Compound & Space group & System & Theory & Remark & Result & experimental value \\
\hline
strontium aluminum niobate & P4/mmm & - & DFT (PBE) & - & calculated band gap 0.55 eV & - \\
ZnCdSn$_{2}$O$_{6}$ & Cm & -2.25% uniaxial strain along [001], other dimensions held & SevenNet-l3i5 (machine-learned potential) & - & strain-induced change in total energy 1.263 meV per atom; uniaxial stress (+ tensile, − compressive) -1.371 GPa & - \\
LiFeNbO$_{4}$ & P4$_{3}$22 & - & DFT (r2SCAN) & - & total magnetic moment per atom 0.00 μB per atom & - \\
GeCrTe3 & - & sheet, +3.2% biaxial strain in its plane & hybrid DFT (HSE06) & - & VBM depth below vacuum 5.64 eV & - \\
ScBN$_{2}$ & R3m & - & DFT (PBEsol) & without LO-TO splitting & maximum zone-center phonon frequency (no LO-TO splitting) 978 cm-1 & - \\
Sn$_{2}$ZrS$_{5}$Se & P3m1 & - & DFT (LDA) & - & reciprocal of the direction-averaged inverse hole effective mass 0.582 m0 & - \\
ScAl$_{3}$O$_{6}$ & P$\bar{3}$m1 & - & MACE-MPA-0 (machine-learned potential) & - & E$_{form}$ -3.22 eV per atom & - \\
YGe$_{2}$NbO$_{8}$ & I$\bar{4}$ & - & SevenNet-l3i5 (machine-learned potential) & - & B$_{0}$ 187 GPa & - \\
zirconium chloronitride & R$\bar{3}$m & -4.5% biaxial strain in the (0001) plane, other dimensions held & hybrid DFT (HSE06) & - & calculated band gap 2.73 eV & unstrained ZrNCl (R-3m): band gap = 3.0 eV \\
orthorhombic ferrous disulfide & - & -1.6% uniaxial strain along [001] & GW (G₀W₀@PBE) & doubtful: the k-points may have missed a band edge, or a crossing of bands & calculated band gap 0.80 eV & - \\
ordered Hf$_{0.25}$Ti$_{0.75}$Se$_{2}$ & P$\bar{4}$3m & - & DFT (PBEsol) & - & calculated band gap 0.00 eV & - \\
Ge$_{3}$C & R3m & - & rev-vdW-DF2 & - & θ$_{D}$ from the mean sound velocity 387.6 K & - \\
NaCuTaNbO6 & R3 & - & optB86b-vdW & - & average electron effective mass 0.85 m0 & - \\
Hf2ZrCN2 & C2/m & Immm order & PET-OMat-S (machine-learned potential) & - & atomic volume 12.1 Å³ per atom & - \\
ordered W$_{0.5}$Mo$_{0.5}$Se$_{2}$ & P$\bar{6}$m2 & - & PBE+D3(BJ) & - & calculated band gap 0.77 eV & W0.5Mo0.5Se2 (monolayer, P63/mmc): optical gap = 1.57 eV (monolayer, 300 K, photoluminescence) \\
Na2HgO2 & I4/mmm & +0.8% biaxial strain in the (001) plane & DFT (LDA) & - & atomic volume 14.3 Å³ per atom & unstrained Na2HgO2 (I4/mmm): volume = 15.58 Å³/atom (diffraction) \\
YSc2AlN4 & Cm & +0.75% biaxial strain in the (100) plane & PET-OMAD-S (machine-learned potential) & - & atomic volume 11.5 Å³ per atom & - \\
ordered Cd$_{0.875}$Hg$_{0.125}$S & Cm & -2% biaxial strain in the (010) plane & DFT (PBEsol) & - & atomic volume 24.5 Å³ per atom & - \\
MgMn$_{2}$F$_{8}$ & I422 & - & PBE+U & - & E$_{form}$ -2.96 eV per atom & - \\
Li$_{2}$TaNbO$_{6}$ & R3 & +2% uniaxial strain along [0001], other dimensions held & DFT (PBEsol) & - & reciprocal of the direction-averaged inverse hole effective mass 1.849 m0; strain-induced change in total energy 2.903 meV per atom; uniaxial stress (+ tensile, − compressive) 4.935 GPa & - \\
perovskite sodium magnesium trifluoride & Pnma & +4.5% uniaxial strain along [100], other dimensions held & PBE+D3 & doubtful & reciprocal of the direction-averaged inverse hole effective mass 6.761 m0 & - \\
zinc thioindate & Ama2 & - & PET-OMat-S (machine-learned potential) & - & E$_{form}$ -0.63 eV per atom & - \\
MnTe2 & Pa-3 & - & DFT (PBEsol) & - & a-axis length 6.276 angstrom; ρ 8.333 g cm⁻³; mean NN distance 2.587 angstrom & - \\
lead ferrotantalate & Fm$\bar{3}$m & spins alternating (001) planes & DFT (PBEsol) & - & atomic volume 12.7 Å³ per atom & - \\
ordered InP$_{0.25}$As$_{0.75}$ & P3m1 & - & hybrid DFT (HSE06) & - & calculated band gap 0.41 eV & - \\
Cd$_{3}$SeTe$_{2}$ & P3m1 & - & DFT (PBEsol) & - & Hill-averaged shear modulus G$_{H}$ 14.37 GPa; polycrystalline Young's modulus (Hill) 38.88 GPa; C$_{11}$ 67.20 GPa; C$_{12}$ 34.04 GPa; C$_{13}$ 30.64 GPa & - \\
SnGeSb$_{4}$Se$_{8}$ & - & 2D sheet & DFT (PBEsol) & doubtful: the gap is so narrow that the bands may be inverted & average electron effective mass 0.11 m0 & - \\
HfNbVWO$_{8}$ & Pmmm & - & DFT (r2SCAN) & - & calculated band gap 0.00 eV & - \\
CsPt2Te3 & R-3m & - & DFT (LDA) & - & calculated band gap 0.62 eV & - \\
ordered W$_{0.25}$Mo$_{0.75}$S$_{2}$ & P$\bar{6}$m2 & - & GFN1-xTB (tight binding) & doubtful: it relaxed to a cell whose proportions differ from the given one's by over 8% & atomic volume 17.6 Å³ per atom & - \\
WSe3 & C2/m & - & PET-OMAD-S (machine-learned potential) & - & atomic volume 22.2 Å³ per atom & - \\
elemental sulfur & Pm$\bar{3}$m & - & DFT (LDA) & - & atomic volume 16.2 Å³ per atom & S (Fddd): volume = 25.76 Å³/atom (298 K, diffraction) \\